First-principles data

Within r²SCAN+rVV10, the Sc$_{3}$Co$_{2}$Pd (110) surface in P4/mmm (film thickness 6.7 Å) is found to have a workfunction of 4.1 eV.
Hf2ZrRu3Co3Al3 in Imm2 was studied in PET-OMat-S (machine-learned potential), where its incompressibility equals 183 GPa.
Within PBEsol+SOC, the trirutile Ta$_{2}$VO$_{6}$ (100) surface (film thickness 7.1 Å) (remark: not the ground state; doubtful: it includes the strain energy of another functional's geometry) is found to have a surface formation energy of 1.2 J/m2.
Within PBEsol+DMFT, the MnAgAl$_{2}$ (110) surface in P4/mmm (film thickness 7.9 Å) is found to have a largest lasting magnetic moment of any d shell in the paramagnetic regime of 3.281 Bohr magnetons and a maximum instantaneous local moment of a d shell of 3.466 Bohr magnetons.
the ordered Sr$_{0.5}$Ca$_{0.5}$AgAs (11$\bar{2}$0) surface in P$\bar{3}$m1 (film thickness 6.7 Å) was studied in r²SCAN, where its computed band gap equals 0.2 eV.
ZrCrNi$_{4}$ in F$\bar{4}$3m was studied in HSE06 (remark: not the ground state), where its density of states N(E) averaged over approximately E$_{F}$ ± 0.4 eV equals 0.441 states/eV per atom, its spin polarization near E$_{F}$ equals -8.21 % and its maximum local spin moment equals 3.916 Bohr magnetons.
Hf3Rh2PdGaAl2 in Cm was studied in TM, where its density of states N(E) averaged over approximately E$_{F}$ ± 0.4 eV equals 0.470 states/eV per atom.
As substituting for S (next to 2 Mo and 1 W) in ordered W$_{0.25}$Mo$_{0.75}$SSe in Imm2 (with 25% arsenic) was studied in r²SCAN+rVV10, where its computed largest gap near E$_{F}$ equals 0.650 eV and its computed HOMO-LUMO gap equals 0.000 eV.
MgTiIrGa in F-43m was studied in r²SCAN, where its computed band gap equals 1.2 eV.
Within HISS, MgAu6Zn5 in Immm is found to have a computed band gap of 0.0 eV.
Mg$_{2}$Hf$_{2}$Pt$_{3}$ in R$\bar{3}$m was studied in HSE06, where its computed band gap equals 0.0 eV.
Within GGA-PBEsol, V$_{10}$Mn in C2/m is found to have a Debye temperature (elastic) of 352.3 K.
Within BLYP+D3(BJ), the Cs$_{2}$GeBr$_{6}$ (110) surface in Fm$\bar{3}$m (film thickness 15.1 Å) (remark: doubtful: it includes the strain energy of another functional's geometry) is found to have a surface formation energy of 0.3 J/m2.
WO$_{3}$ in R$\bar{3}$c was studied in DD-r²SCANH, where its computed band gap equals 2.1 eV. In the lab, WO3 (monoclinic, P21/c) shows a band gap of 2.61 eV (powder, UV-vis diffuse reflectance).
Within HSEsol, W substituting for Se (site 1 of 2) in gamma-GaSe in R3m (1 out of 14) (remark: doubtful: the moment doesn't fit the electron count, so bands are partly filled on this k-mesh) is found to have a computed largest gap near E$_{F}$ of 0.849 eV, a computed HOMO-LUMO gap of 0.000 eV, a total spin moment per cell of 2.25 Bohr magnetons and a maximum local spin moment of 1.784 Bohr magnetons. Experimentally, undoped GaSe (R3m) has a band gap of 2.0 eV.
Within mBEEF, Cr substituting for Al (6-fold site) in δ-Al$_{3}$Ni$_{2}$ (1 out of 18) is found to have a density of states N(E) averaged over approximately E$_{F}$ ± 0.4 eV of 0.342 states/eV per atom, a spin polarization near E$_{F}$ of 12.87 %, a total spin moment per cell of 3.735 Bohr magnetons and a maximum local spin moment of 3.415 Bohr magnetons.